DFT results

PBE run on SrRu2As2 (I4/mmm, tetragonal), (100) facet, slab thickness = 4.2 Å finished: work function Φ = 4.29 eV
LDA run on Ba2SrSi6 (P-3m1), (11-20) surface, 8.0 Å film finished: work function Φ = 3.50 eV
PBEsol+D3(BJ) run on copper, (110) facet, slab thickness = 5.1 Å finished: work function Φ = 4.56 eV [measured: work function 4.48 eV (single crystal, (110) face, photoelectric yield)]
LDA run on TiMoN (I-4m2, tetragonal), (100) facet, slab thickness = 6.4 Å finished: work function Φ = 4.20 eV
LDA run on HfZrS3Te (Cm, monoclinic), 2D slab, 5-layer slab (remark: doubtful) finished: work function Φ = 5.31 eV
r2SCAN+SOC run on TiMoN2 (P-3m1), (10-10) surface, 12.3 Å film finished: work function Φ = 3.78 eV
PBE run on Cu2TlSe2 (I4/mmm, tetragonal), (101) facet, slab thickness = 3.7 Å finished: work function Φ = 5.10 eV
PBE run on niobium carbide, (001) surface slab, thickness t ≈ 11 Å finished: work function Φ = 3.68 eV
r2SCAN+D3(BJ) run on Au4Ag (Immm), (001) surface, 22.1 Å film finished: work function Φ = 4.95 eV
HSE03 run on TaNbP2 (Imm2, orthorhombic), (100) facet, slab thickness = 6.7 Å finished: work function Φ = 4.83 eV
PBEsol run on gallium telluride, neutral Ga-on-Te antisite in a sheet, 36-site supercell (remark: doubtful) finished: work function Φ = 4.70 eV
r²SCAN run on Fe3CoPdNi (Amm2, orthorhombic), (010) facet, slab thickness = 5.5 Å finished: work function Φ = 4.58 eV
r²SCAN run on graphite (carbon) (P63/mmc, hexagonal), 2D slab, 4-layer slab finished: work function Φ = 4.38 eV [measured: C (graphene, P63/mmc): work function 4.5 eV (monolayer, UPS)]
HSE06 run on tantalum disulfide, Sc substituting for Ta in a sheet, biaxial ε_∥ = +4%, doping level 1 in 12 (remark: doubtful: this k-mesh is coarse for a metal) finished: work function Φ = 6.23 eV
PBEsol run on rutile tungsten dioxide (P42/mnm, tetragonal), (001) facet, slab thickness = 6.8 Å finished: work function Φ = 4.14 eV [measured: WO2 (P21/c): work function 4.95 eV]
PBE run on Heusler Co2MnGa, (110) facet, slab thickness = 4.0 Å finished: work function Φ = 4.38 eV
PBE run on AgCuAl3 (P3m1, trigonal), (11-20) facet, slab thickness = 6.4 Å finished: work function Φ = 4.43 eV
PBEsol run on TiSnSe4 (C2/m, monoclinic), 2D slab, 1-layer-thick film finished: work function Φ = 5.70 eV
PBE run on Cu3Sn (P63/mmc), (0001) surface, 10.8 Å film finished: work function Φ = 4.54 eV
PBE+D3(BJ) run on LaYC2I2 (Cm, monoclinic), 2D slab, 1-layer-thick film (remark: doubtful) finished: work function Φ = 4.48 eV
PBEsol run on Au2InSn (Pmn21), (100) surface, 4.0 Å film finished: work function Φ = 4.33 eV
optB88-vdW run on CoNi2Cu2 (I4/mmm, tetragonal), (110) facet, slab thickness = 7.0 Å finished: work function Φ = 4.73 eV
PBEsol run on boron antimonide, neutral missing Sb atom in a sheet, 32-site supercell finished: work function Φ = 4.85 eV
PBE run on CrB-type nickel monoboride, (001) facet, slab thickness = 10.4 Å finished: work function Φ = 5.21 eV